DFT (PBEsol) predicts that BaPbTi2O6 (space group Pmm2, #25) (-2% strain applied along the [001] axis) has a cell parameter a of 3.945 angstrom, a unit-cell edge length b of 7.876 angstrom, a c of 4.021 angstrom, a density of 7.127 g/cc, a mean nearest-neighbour distance of 2.049 angstrom and a smallest first-neighbour distance of lead of 2.542 angstrom.
DFT (PBE) gives Sr2TiCrO6 (space group P4/mmm, #123) ((001) plane strained biaxially by -0.75%) a cell parameter a of 3.861 angstrom, a c of 7.850 angstrom, a density of 5.265 g/cc, a mean nearest-neighbour distance of 2.091 angstrom, a smallest first-neighbour distance of chromium of 1.931 angstrom and a largest Cr–ligand distance in the first coordination shell of 1.935 angstrom.
r2SCAN+D3(BJ) predicts that MgSnO2 (space group P4mm, #99) (at 2 gigapascals) has a cell parameter a of 3.790 angstrom, a c of 4.449 angstrom, a density of 4.548 g/cc, a mean nearest-neighbour distance of 2.028 angstrom and a mean distance between the magnesium site and the 4 closest atoms of 1.979 angstrom.
DFT (PBEsol) gives defect chalcopyrite HgAl2Se4 (space group I-4, #82) (at 2 gigapascals) a cell parameter a of 5.635 angstrom, a c of 10.65 angstrom, a density of 5.603 g/cc, a mean nearest-neighbour distance of 2.426 angstrom and a mean distance between the selenium site and the 3 closest atoms of 2.474 angstrom. As measured, HgAl2Se4 (defect chalcopyrite, I-4) at ambient pressure has a = 5.708, c = 10.74 Å (298 K). As measured, HgAl2Se4 (spinel, Fd-3m) has a density of 6.06 g/cm³ (metastable high-pressure phase, X-ray density).
DFT (PBE) gives calcium iridate (CaIrO3) (space group Cmcm, #63) ((001) plane strained biaxially by -0.5%) a cell parameter a of 3.193 angstrom, a unit-cell edge length b of 9.803 angstrom, a c of 7.377 angstrom, a density of 8.062 g/cc, a mean nearest-neighbour distance of 2.084 angstrom and a smallest first-neighbour distance of calcium of 2.321 angstrom. Measurements on CaIrO3 (Cmcm) find a = 3.136, b = 9.882, c = 7.299 Å (205 K, diffraction, on the paper's own axes).
DFT (PBE) gives CdZn3S2Te2 (space group P-4m2, #115) ((001) plane strained biaxially by -1.6%) a cell parameter a of 4.120 angstrom, a c of 12.07 angstrom, a density of 5.090 g/cc, a mean nearest-neighbour distance of 2.513 angstrom, a smallest first-neighbour distance of sulfur of 2.407 angstrom and a largest S–ligand distance in the first coordination shell of 2.415 angstrom.
DFT (PBEsol) gives Cu2InGaO4 (space group P-3m1, #164) ((0001) plane strained biaxially by -2.4%) a cell parameter a of 3.062 angstrom, a c of 11.69 angstrom, a density of 6.569 g/cc, a mean nearest-neighbour distance of 1.897 angstrom, a smallest first-neighbour distance of indium of 2.132 angstrom and a largest In–ligand distance in the first coordination shell of 2.132 angstrom.
DFT (PBE) gives KLaTi2O6 (space group Amm2, #38) a cell parameter a of 7.860 angstrom, a unit-cell edge length b of 5.586 angstrom, a c of 5.606 angstrom, a density of 4.989 g/cc, a mean nearest-neighbour distance of 2.066 angstrom and a smallest first-neighbour distance of titanium of 1.895 angstrom.
DFT (r2SCAN) gives ordered Sn0.5Ge0.5N (space group I-42d, #122) (at 8 gigapascals) a cell parameter a of 5.514 angstrom, a c of 7.107 angstrom, a density of 6.743 g/cc, a mean nearest-neighbour distance of 2.015 angstrom, a smallest first-neighbour distance of germanium of 1.849 angstrom and a largest Ge–ligand distance in the first coordination shell of 1.849 angstrom.
DFT (PBEsol) gives VFe (space group Pm-3m, #221) a cell parameter a of 2.838 angstrom, a density of 7.757 g/cc and a mean nearest-neighbour distance of 2.458 angstrom. In experiments on it, a = 2.91 Å (CsCl type).
DFT (r2SCAN) predicts that KNbSe3 (space group R3m) (at 3 GPa) has a cell parameter a of 7.107 angstrom, a c of 8.915 angstrom, a density of 4.712 g/cc, a mean nearest-neighbour distance of 2.610 angstrom, a smallest first-neighbour distance of niobium of 2.374 angstrom and a largest Nb–ligand distance in the first coordination shell of 2.374 angstrom.
DFT (PBE) gives YGaN2 (space group P-4m2, #115) (+0.75% strain applied along the [001] axis) a cell parameter a of 3.490 angstrom, a c of 4.919 angstrom, a density of 5.174 g/cc, a mean nearest-neighbour distance of 2.092 angstrom, a smallest first-neighbour distance of gallium of 2.045 angstrom and a largest Ga–ligand distance in the first coordination shell of 2.045 angstrom.
DFT (PBEsol) predicts that In2GaAlN4 (space group P3m1, #156) has a cell parameter a of 3.336 angstrom, a c of 21.84 angstrom, a density of 6.033 g/cc and a mean nearest-neighbour distance of 1.992 angstrom.
DFT (PBEsol) gives rock-salt aluminium arsenide (space group Fm-3m, #225) a cell parameter a of 5.251 angstrom, a density of 4.675 g/cc, a mean nearest-neighbour distance of 2.626 angstrom, a smallest first-neighbour distance of arsenic of 2.626 angstrom and a largest As–ligand distance in the first coordination shell of 2.626 angstrom. As measured, AlAs (zincblende, F-43m) has a density of 3.76 g/cm³.
DFT (PBEsol) gives epsilon-tantalum(III) nitride (space group P-62m, #189) a cell parameter a of 5.177 angstrom, a c of 2.893 angstrom, a density of 14.46 g/cc, a mean nearest-neighbour distance of 2.074 angstrom, a smallest first-neighbour distance of nitrogen of 2.036 angstrom and a largest N–ligand distance in the first coordination shell of 2.152 angstrom. When TaN (P-62m) is measured, a = 5.185, c = 2.908 Å (ε, hexagonal, powder, Debye-Scherrer X-ray diffraction) and the density is 14.3 g/cm³ (ε, hexagonal).
DFT (PBEsol) predicts that InGaAsP (space group I212121, #24) has a cell parameter a of 5.746 angstrom, a unit-cell edge length b of 5.749 angstrom, a c of 11.58 angstrom, a density of 5.043 g/cc and a mean nearest-neighbour distance of 2.443 angstrom.
PBE+D3(BJ) gives 1T-HfSe2 (space group P-3m1) a cell parameter a of 3.714 angstrom, a c of 6.080 angstrom, a density of 7.692 g/cc and a mean nearest-neighbour distance of 2.666 angstrom. When HfSe2 (P-3m1) is measured, a = 3.747 Å and the density is 7.46 g/cm³.
DFT (PBEsol) predicts that NaPd3 (space group I4/mmm, #139) ((001) plane strained biaxially by +1%) has a cell parameter a of 3.980 angstrom, a c of 7.807 angstrom, a density of 9.192 g/cc, a mean nearest-neighbour distance of 2.787 angstrom, a smallest first-neighbour distance of palladium of 2.787 angstrom and a largest Pd–ligand distance in the first coordination shell of 2.814 angstrom.
DFT (PBEsol) gives ScZrRu3Ni3 (space group P-4m2, #115) a cell parameter a of 3.842 angstrom, a c of 7.403 angstrom, a density of 9.354 g/cc, a mean nearest-neighbour distance of 2.649 angstrom, a smallest first-neighbour distance of zirconium of 2.691 angstrom and a largest Zr–ligand distance in the first coordination shell of 2.716 angstrom.
rVV10 gives PbGeSe3 (space group P3m1) a cell parameter a of 4.003 angstrom, a c of 9.429 angstrom, a density of 6.558 g/cc, a mean nearest-neighbour distance of 2.796 angstrom, a smallest first-neighbour distance of selenium of 2.714 angstrom and a largest Se–ligand distance in the first coordination shell of 2.860 angstrom.
DFT (r2SCAN) predicts that TiTa2NbO8 (space group Immm, #71) (at 6 gigapascals) has a cell parameter a of 5.865 angstrom, a unit-cell edge length b of 6.752 angstrom, a c of 6.818 angstrom, a density of 7.757 g/cc, a mean nearest-neighbour distance of 1.988 angstrom and a smallest first-neighbour distance of oxygen of 1.981 angstrom.
DFT (PBEsol) gives CoFe (space group Cmmm, #65) ((001) plane strained biaxially by -3%) a cell parameter a of 2.705 angstrom, a unit-cell edge length b of 3.881 angstrom, a c of 4.040 angstrom, a density of 8.986 g/cc, a mean nearest-neighbour distance of 2.365 angstrom and a smallest first-neighbour distance of cobalt of 2.365 angstrom. Experiment gives unstrained CoFe (phase not stated) a density of 8.3 g/cm³ (Permendur, nominal 50% Co).
DFT (PBEsol) predicts that BaHg2As2 (space group I4/mmm, #139) (-1.2% strain applied along the [110] axis) has a cell parameter a of 4.515 angstrom, a c of 12.43 angstrom, a density of 9.023 g/cc, a mean nearest-neighbour distance of 2.900 angstrom, a smallest first-neighbour distance of mercury of 2.875 angstrom and a largest Hg–ligand distance in the first coordination shell of 3.212 angstrom.
DFT (LDA) predicts that ordered SnS0.6Te0.4 (space group I4/mmm, #139) has a cell parameter a of 4.211 angstrom, a c of 29.49 angstrom, a density of 6.001 g/cc and a mean nearest-neighbour distance of 2.834 angstrom.